Computed values

ordered In0.25Ga0.5Al0.25As (I-4, no. 82); HSE06 hybrid DFT; cell volume per atom 24.1 Å³/atom
MoS2 (R-3m, no. 166); r2SCAN+D3(BJ); compression modulus 49 GPa [observed: MoS2 (P63/mmc): bulk modulus 53.4 GPa]
YSc2Al2N5 (R3m, no. 160), -3% biaxial strain in the (0001) plane, other dimensions held; r2SCAN meta-GGA; theoretical electronic band gap 0.43 eV
C12H12I4CuN2 (P-1); HSE06+D3(BJ) (remark: doubtful: a missing or small moment may come from starting with too little spin, or none); theoretical electronic band gap 0.00 eV
beta-O; rVV10 (remark: doubtful: two programs disagree under rVV10); cell volume per atom 17.7 Å³/atom
CrV2NbN4 (I-4m2, no. 119); DFT (PBEsol) (remark: doubtful); net magnetization 0.17 μB/atom
ordered WS0.5SeTe0.5 (P3m1, no. 156); GLLB-SC; theoretical smallest direct gap 1.159 eV
Au5In2 (Cccm, no. 66); PET-OMat-S (machine-learned potential); formation energy -0.15 eV atom⁻¹
ordered Cd0.4Hg0.4Zn0.2Se (I-4m2, no. 119), +1% uniaxial strain along [001]; HSE06 hybrid DFT; theoretical electronic band gap 0.76 eV
Mg2Al (Pnma, no. 62); r2SCAN meta-GGA; formation energy 0.05 eV atom⁻¹
CeNi2P2 (I4/mmm, no. 139), +0.8% biaxial strain in the (100) plane; r2SCAN meta-GGA; cell volume per atom 14.6 Å³/atom
Hg2PbBi5 (Cm), +2.4% biaxial strain in the (010) plane, other dimensions held; r2SCAN meta-GGA; N(E) within ~0.2 eV of E_F 0.468 states/eV per atom
CaNi4Sb2 (R-3m); HSE06 hybrid DFT; cell volume per atom 17.0 Å³/atom
Ir3CuN (Pm-3m); PET-OMat-S (machine-learned potential) (remark: without LO-TO splitting); highest Γ-point phonon frequency 317 1/cm
Mn3Si (Pm-3n, no. 223), on the lattice of Mo3Si; r2SCAN+SOC; theoretical electronic band gap 0.00 eV [observed: unstrained Mn3Si (Fm-3m): band gap 0 eV (a metal, no gap)]
Ru6Al4CuNi (P3m1, no. 156); PET-OMat-S (machine-learned potential) (remark: without LO-TO splitting); highest Γ-point phonon frequency 349 1/cm
AgSbTe2 (Cmmm, no. 65); r2SCAN meta-GGA; formation energy 0.00 eV atom⁻¹ [observed: AgSbTe2 (Fm-3m): formation enthalpy -44.5 kJ/mol, or -0.115 eV/atom (298 K, EMF)]
YHfNO2 (I212121); HSE06 hybrid DFT; CBM effective mass 0.54 m_0
Co2Fe5Ni5 (C2/m, no. 12); r2SCAN meta-GGA; theoretical electronic band gap 0.00 eV
TaNb6 (I4/mmm); DFT (PBEsol); cell volume per atom 17.5 Å³/atom
SbOCl (P4/nmm, no. 129); r2SCAN+D3(BJ); theoretical electronic band gap 2.09 eV
BaIn6Al2 (P4/mmm, no. 123); PET-OMAD-S (machine-learned potential); cell volume per atom 25.9 Å³/atom
CaTe (R-3m, no. 166); PET-OMAD-S+D3(BJ) (machine-learned potential); cell volume per atom 38.1 Å³/atom [observed: CaTe (Fm-3m): volume 31.93 Å³/atom (diffraction)]
Rh3Ni3Ru2Al8 (P4/mmm, no. 123), P4/mmm order with 67% unlike pairs; r2SCAN meta-GGA; formation energy -0.88 eV atom⁻¹
SbCl5 (P21/c); vdW-DF-cx; hole effective mass m_h* harmonically averaged over directions 2.334 m_0
CsLiZrF6 (P312); SG4 (remark: doubtful: it includes the strain energy of another functional's geometry); formation energy -3.35 eV atom⁻¹
scheelite LuNbO4 (I41/a, no. 88), +2.4% biaxial strain in the (001) plane; r2SCAN meta-GGA; cell volume per atom 12.3 Å³/atom
scheelite-type YVO4, +2.4% biaxial strain in the (100) plane; PET-OMat-S (machine-learned potential); ΔE vs. the undeformed cell 8.283 meV per atom; half-trace of the in-plane stress tensor (compression negative) 4.349 GPa
HfCoSi (Pnma, no. 62); PBEsol+DMFT; highest long-lived on-site d-electron moment in the paramagnetic (PM) phase 0.160 Bohr magnetons; largest unscreened (instantaneous) d-shell local moment 1.403 Bohr magnetons; mass enhancement factor 1.209
PdIn (C2/m); DFT (PBEsol); cell volume per atom 18.3 Å³/atom
Mg2MoO5 (Cmcm, no. 63), at 5 GPa; DD-r2SCANH; theoretical smallest direct gap 4.118 eV
ordered LiSrAs0.75P0.25 (Pm, no. 6); HSE06 hybrid DFT; theoretical smallest direct gap 1.780 eV; hole effective mass m_h* harmonically averaged over directions 0.333 m_0